Simulation summary

According to DFT (PBEsol), Al4AsSb3 (I-42m) (+1.2% biaxial strain in the (001) plane) (remark: doubtful) has a low-frequency dielectric constant of 13.
At the r²SCAN+rVV10 level, B2 NiAl (8 GPa) shows a volume of 11 Å³/atom. In experiments on NiAl (Pm-3m) at ambient pressure, the volume is 11.96 Å³/atom (diffraction).
According to LAK, Rb4TiPtBr12 (P-3m1) (remark: doubtful: it includes the strain energy of another functional's geometry) has a ΔE_f of -1.6 eV/atom.
At the DFT (PBEsol) level, Sc2GaAlO6 (Cm) shows a calculated energy band gap of 3.8 eV.
According to DFT (PBEsol), TiHfC2 (P63mc) has a ΔE_f of -0.4 eV/atom.
According to CHGNet 0.3.0 (machine-learned potential), MnP-type FeAs (Pnma) has a volume of 13 Å³/atom. As measured, it has a volume of 13.81 Å³/atom (diffraction).
According to PBE0@PBE, LaLuO3 (Pnma) (+3% uniaxial strain along [001], other dimensions held) has a calculated energy band gap of 7.9 eV. In the lab, unstrained LaLuO3 (perovskite, Pnma) shows an optical gap of 5.6 eV.
According to GFN1-xTB (tight binding), SiGe7 (Cm) (-1% biaxial strain in the (010) plane) has a density of states within about 0.2 eV of the Fermi energy of 0.047 states/eV per atom, an E_strained − E_unstrained of 2.039 meV/atom and an average in-plane stress (tensile positive) of -1.299 GPa.
According to revPBE, LaMn2Ge2 (I4/mmm) (FM) has a density of states within about 0.4 eV of the Fermi energy of 0.649 states/eV per atom, a spin polarisation of the electronic states near the Fermi level of -23.04 % and a largest atomic spin magnetic moment of 2.036 μ_B. When LaMn2Ge2 (I4/mmm) is measured, the ordered moment is 3.13 μB (for Mn, roughly, the total of in-plane spiral and ferromagnetic components, at 28 K, by neutron diffraction, on a powder).
At the HSE06@PBE level, Li2ZrWO6 (R3) shows a calculated lowest direct band-gap energy E_dir of 5.121 eV.
According to DFT (PBE), MgCdZn2S4 (Pm) (under biaxial strain of -1.5% in the (001) plane) has an effective mass of electrons of 0.19 mₑ.
At the PW91 level, NiFe (R-3m) shows a density of states within about 0.2 eV of the Fermi energy of 0.908 states/eV per atom, an avg. Fermi velocity v_F of 3.436 10⁵ m/s, a spin polarisation of the electronic states near the Fermi level of -60.05 % and a largest atomic spin magnetic moment of 2.556 μ_B. As measured, Fe0.5Ni0.5 (alloy, Fm-3m) has an ordered moment of 2.6 μB (for Fe, neutron diffraction and magnetometry).